First-principles data

| Crystal | Space group | Case | Method | Mean atomic volume [Å³ per atom] | measured |
|---|---|---|---|---|---|
| CsNa2P | R3m | - | LDA | 32 | - |
| Co2PdAl3 | No. 123 | - | r2SCAN | 12 | - |
| PtIrCu2 | No. 225 | - | MACE-MPA-0 (machine-learned potential) | 13 | - |
| normal spinel magnesium orthotitanate | - | - | SCAN+rVV10 | 10 | - |
| PdAuNiSn2 | No. 156 | ε_biax = +1% in the (10-10) plane | MACE-MPA-0 (machine-learned potential) | 19 | - |
| AgZrZnSn | Pmmm | - | PBEsol | 19 | - |
| Al3P2Sb | I-4m2 | +1% biaxial strain in the (001) plane | r2SCAN | 23 | - |
| SnCSi6 | No. 8 | - | PBEsol | 19 | - |
| fluorite-type platinum dialuminide | No. 225 | - | SevenNet-l3i5 (machine-learned potential) | 18 | volume = 17.20 Å³/atom (diffraction) |
| Ba5Sb2P2 | No. 9 | - | MS-PBEl | 38 | - |
| Ti2V | No. 63 | - | PBEsol | 15 | - |
| BaRh2Sn | No. 166 | +0.75% strain applied along the [0001] axis | r²SCAN+SOC | 25 | - |
| NbW2MoC4 | No. 35 | - | PET-OMat-S (machine-learned potential) | 11 | - |
| CaSb2S4 | R-3m | - | PBEsol+D3 | 23 | - |
| ordered Cd0.5Hg0.5O | No. 122 | - | PBEsol | 17 | Cd0.5Hg0.5O (C2/m): volume = 15.04 Å³/atom (diffraction) |
| CsLiO2Cl | No. 8 | - | HSEsol+SOC | 23 | - |
| chalcopyrite BeSnAs2 | - | - | PBEsol | 22 | - |
| ordered In0.8Al0.2As0.2P0.8 | No. 160 | - | SOGGA | 25 | - |
| La2PtAl3 | No. 166 | - | r2SCAN | 21 | - |
| TiNbAl2 | P4/mmm | - | r2SCAN | 16 | - |
| Ba4AsBiO | I4mm | - | HISS | 35 | - |
| ordered Zn0.8Hg0.2S | No. 160 | - | PBEsol | 20 | - |
| titanium nitride | No. 189 | - | PBEsol | 10 | TiN (Fm-3m): volume = 9.51 Å³/atom (diffraction) |
| Tl2ZrCl4IBr | No. 8 | - | r2SCAN | 32 | - |